crystal & space group & system & method & remark & highest-frequency Γ mode without LO–TO splitting [cm-1] & measured \\
\hline
Rb2HgBi & Cmcm & - & DFT (PBEsol) & without LO-TO splitting & 104 & - \\
LuCu₄Au & F4̄3m & - & HSE06 hybrid DFT & without LO-TO splitting & 278 & - \\
ZnTa3B8 & P6/mmm & - & DFT (PBEsol) & without LO-TO splitting & 841 & - \\
HfIr2Ga & I4/mmm & -1.6% biaxial strain in the (001) plane & PET-OMat-S (machine-learned potential) & without LO-TO splitting & 200 & - \\
Ga₃Al₃TeSe₂S₃ & P31m & - & HSE06+D3(BJ) & without LO-TO splitting & 438 & - \\
Mg₄SnSe₂Te₃ & R3m & -1% (0001) biaxial strain & DFT (PBEsol) & without LO-TO splitting & 293 & - \\
Al₃P₂As & Imm2 & +1.6% (001) biaxial strain & r2SCAN meta-GGA & without LO-TO splitting & 428 & - \\
SrZn₂GaGe & Imm2 & - & PET-MAD-S 1.6 (machine-learned potential) & without LO-TO splitting & 212 & - \\
Ba₃SrNb₂O₉ & P3̄m1 & - & DFT (PBEsol) & without LO-TO splitting & 820 & - \\
TiCo₅ & P6̄2m & - & DFT (PBEsol) & without LO-TO splitting & 283 & - \\
In₆As₅Sb & P4̄m2 & - & GFN1-xTB (tight binding) & without LO-TO splitting & 236 & - \\
LaScSe2 & P4/mmm & - & HSE06 hybrid DFT & without LO-TO splitting & 226 & - \\
Ga4AlAs5 & I-4 & - & HISS & without LO-TO splitting & 363 & - \\
Ta₂HfC₃ & Immm & - & MACE-MPA-0 (machine-learned potential) & without LO-TO splitting & 659 & - \\
MoPdNi₂Ge₂ & P4mm & [001] axis strained uniaxially by -0.5% & DFT (PBEsol) & without LO-TO splitting & 291 & - \\
Ir₂MnGa & P4/mmm & - & HSE06 hybrid DFT & without LO-TO splitting & 281 & - \\
CsAgAsCl6 & C2 & -0.5% uniaxial strain along [001] & PET-OMAD-S (machine-learned potential) & without LO-TO splitting & 274 & - \\
Cs₂La₂ZnCdS₆ & Amm2 & - & PET-OMat-S+D3(BJ) (machine-learned potential) & without LO-TO splitting & 304 & - \\
LaNiZnAl & R3m & - & DFT (PBEsol) & without LO-TO splitting & 320 & - \\
hexagonal HgO & - & [0001] axis strained uniaxially by +0.8% & HSE06+D3 & without LO-TO splitting & 631 & - \\
MoIn4 & Im-3m & - & r2SCAN meta-GGA & without LO-TO splitting & 238 & - \\
NaFeS3 & R-3 & - & DFT (PBEsol) & without LO-TO splitting & 437 & - \\
alpha-Bi₂SeO₅ & - & +1.6% uniaxial deformation along [001], cell otherwise fixed & r2SCAN+D3(BJ) & without LO-TO splitting & 816 & - \\
BaPdGa & P6̄m2 & - & HSE06 hybrid DFT & without LO-TO splitting & 169 & - \\
AlSc₂In & Pmmm & at the lattice parameters of MgSc₂In & r2SCAN meta-GGA & without LO-TO splitting & 227 & - \\
In₂Te & C2/m & -1.5% (001) biaxial strain & DFT (PBEsol) & without LO-TO splitting & 124 & - \\
Ba₃Bi₂O₈ & R3̄m & - & DFT (PBEsol) & without LO-TO splitting & 669 & - \\
N & P6₃/mmc & at 1 gigapascals & MACE-MPA-0+D3(BJ) (machine-learned potential) & without LO-TO splitting & 2433 & N2 (Pa-3) at ambient pressure: highest zone-centre phonon 2328 cm⁻¹ (Raman) \\
Y5Pb2O12 & C2/m & - & DFT (PBEsol) & without LO-TO splitting & 632 & - \\
Ga₃PSb₂ & P3m1 & - & HSE06 hybrid DFT & without LO-TO splitting & 351 & - \\
Mg₂CdZnO₄ & R3m & - & DFT (PBEsol) & without LO-TO splitting & 587 & - \\
YScCu2Te4 & P2/m & - & PET-OMat-S (machine-learned potential) & without LO-TO splitting & 210 & - \\